Simulation summary

At the DFT-LDA level, Sb₄As₃I₃ (space group C2/m) (+1% biaxial strain in the (001) plane) shows an electronic DOS in a window of about ±0.2 eV centered on the Fermi energy of 0.445 states/eV per atom, a strain-induced change in total energy of 0.979 meV atom⁻¹ and an average in-plane stress (σxx + σyy)/2 (tensile > 0) of 0.575 GPa.
At the MACE-MPA-0 (machine-learned potential) level, CaSc₂ZrO₆ (space group R32) shows a wavenumber of the lowest-lying optical phonon at the Brillouin zone centre (negative if imaginary) of -254.6 cm^-1.
At the PET-OMat-S (machine-learned potential) level, Ru₃Co₂Ni₃ (space group P-4m2) shows an incompressibility of 207 GPa.
According to PBE+U, La3Cr5SnO14 (space group P321) has a maximum site-projected spin moment of 2.920 μ_B.
At the DFT (PBE) level, ZrTi2N3 (space group Immm) shows a formation energy of -1.70 eV atom⁻¹.
At the SevenNet-0 (machine-learned potential) level, NaZnHCl₂ (space group Pmmm) shows a wavenumber of the lowest-lying optical phonon at the Brillouin zone centre (negative if imaginary) of -109.4 cm^-1.
At the DFT (PBEsol) level, wurtzite GaAs (space group P63mc) shows a wavenumber of the lowest-lying optical phonon at the Brillouin zone centre (negative if imaginary) of 56.76 cm^-1.
According to rev-vdW-DF2, WMoSeSTe₂ (space group P3m1) (+3% biaxial strain in the (0001) plane) has an a-axis length of 3.484 Å, a c of 26.26 Å, a theoretical density of 7.775 g/cc, an avg. NN distance rNN of 2.594 Å, a shortest bond length from Mo to its first coordination sphere of 2.468 Å and a longest Mo–neighbour distance in the first coordination sphere of 2.742 Å.
According to PBE+D3(BJ), Ga₄TeSe₂S (space group P3m1) (+1% uniaxial strain along [11-20], other dimensions held) has a hole effective mass (harmonic mean over directions) of 0.263 m_e, a strain-induced change in total energy of 0.580 meV atom⁻¹ and a uniaxial stress (tension positive) of 0.863 GPa.
At the PBE+D3(BJ) level, HfSSe (space group P3m1) shows a low-frequency dielectric constant of 35.5. In the lab, HfSSe (CdI2 type, P-3m1) shows a static permittivity of 37 (in the basal plane, 298 K, from oscillator fit to reflectance, infrared reflectance).
According to MACE-MPA-0 (machine-learned potential), B2 TiRu (space group Pm-3m) (at 6 GPa) (remark: without LO-TO splitting) has a maximum zone-center phonon frequency (no LO-TO splitting) of 222 cm^-1.
According to PBE+D3(BJ), Zn₂Sb₂Te₅ (space group P-3m1) (remark: doubtful) has an electronic DOS in a window of about ±0.2 eV centered on the Fermi energy of 0.133 states/eV per atom.
According to r2SCAN+D3(BJ), ordered MoS₁.₂₅Se₀.₇₅ (space group P3m1) (+1% biaxial strain in the (0001) plane) has a mean atomic volume of 19.1 Å^3/atom.
According to rSCAN, Hf₂Mo₂CN (space group Cmmm) has an electronic DOS in a window of about ±0.2 eV centered on the Fermi energy of 0.568 states/eV per atom.
At the DFT-LDA level, AlBN₂ (space group R3m) (+0.5% biaxial strain in the (0001) plane) shows a strain-induced change in total energy of 0.713 meV atom⁻¹ and an average in-plane stress (σxx + σyy)/2 (tensile > 0) of 2.961 GPa.
At the DFT (PBE) level, B2 SiRu shows an incompressibility of 255 GPa.
At the vdW-DF-cx level, ordered MoS₁.₅Se₀.₅ (space group P3m1) (-2% uniaxial strain along [0001]) shows a calculated direct gap Eg,dir of 1.340 eV.
According to DFT (PBEsol), TiIr₃O₈ (space group C2/m) (+3.6% uniaxial strain along [010]) has a mean atomic volume of 10.7 Å^3/atom.
At the PET-OMat-S+D3(BJ) (machine-learned potential) level, niobium arsenide (space group I4₁md) (+3% uniaxial strain along [100], other dimensions held) (remark: without LO-TO splitting) shows a maximum zone-center phonon frequency (no LO-TO splitting) of 271 cm^-1. Experimentally, unstrained NbAs (non-centrosymmetric body-centred tetragonal (NbAs type), I41md) has a highest zone-centre phonon of 268.2 cm⁻¹ (single crystal, 300 K, polarized micro-Raman).
According to DFT (PBEsol), LaB6 (space group Pm-3m) has a theoretical density of 4.798 g/cc, an avg. NN distance rNN of 1.848 Å, an a-axis length of 4.132 Å and an average of the 24 shortest interatomic distances from the La site of 3.036 Å. Experiment gives it a density of 4.76 g/cm³ (cubic, 298 K) and a = 4.156 Å (cubic hexaboride).
At the EAM (force field) level, CoNiAl₃ (space group R3m) (-2% biaxial strain in the (0001) plane) shows a strain-induced change in total energy of 12.19 meV atom⁻¹ and an average in-plane stress (σxx + σyy)/2 (tensile > 0) of -7.681 GPa.
According to GFN1-xTB (tight binding), SnGe₁₀Si (space group Pm) (+1.5% shear strain between [001] and [010]) has an electronic DOS in a window of about ±0.4 eV centered on the Fermi energy of 0.076 states/eV per atom, a strain-induced change in total energy of 0.528 meV atom⁻¹ and a stress in shear of 0.447 GPa.
According to r2SCAN meta-GGA, ScGaGeSiO₇ (space group P1) (-3% biaxial strain in the (001) plane) has a low-frequency dielectric constant of 11.7.
At the DFT (PBEsol) level, ordered Hf₀.₅Zr₀.₅C (space group P4/mmm) (-2.4% uniaxial strain along [001]) shows a mean atomic volume of 12.3 Å^3/atom.
According to optB88-vdW, Hf2CN (space group Cm) has an electronic DOS in a window of about ±0.4 eV centered on the Fermi energy of 0.341 states/eV per atom.
According to r2SCAN+D3(BJ), TaSnPt₂S₈ (space group P2/m) has an average of the 3 shortest interatomic distances from the S site of 2.465 Å.
At the HSE06@PBE level, tin dioxide (space group P6₂22) shows a calculated electronic band gap of 3.45 eV. As measured, SnO2 (phase not stated) has a band gap of 3.5 eV (approximate value, undoped n-type).
At the rVV10 level, Ti (space group P6/mmm) shows a mean atomic volume of 17.2 Å^3/atom. When Ti (P63/mmc) is measured, the volume is 17.64 Å³/atom (diffraction).
According to SevenNet-0 (machine-learned potential), Sc₅In₂N₇ (space group C2/m) (+0.8% biaxial strain in the (010) plane) has a mean atomic volume of 12.0 Å^3/atom.
According to PBEsol+D3, cubic cesium thallium trichloride (space group Fm-3m) (-3% uniaxial strain along [111]) has a hole effective mass (harmonic mean over directions) of 0.494 m_e.
At the r2SCAN meta-GGA level, BaTaO3 (space group Pm-3m) shows a Voigt–Reuss–Hill shear modulus of 100.9 GPa, a Hill Young's modulus EH of 258.3 GPa, a C11 of 375.3 GPa, a C12 of 105.8 GPa, a C44 of 83.03 GPa and a Poisson's ratio (Hill) of 0.280.
According to r2SCAN meta-GGA, Au₃CuSn₄ (space group P2/m) (-1% uniaxial strain along [001]) has a mean atomic volume of 21.9 Å^3/atom.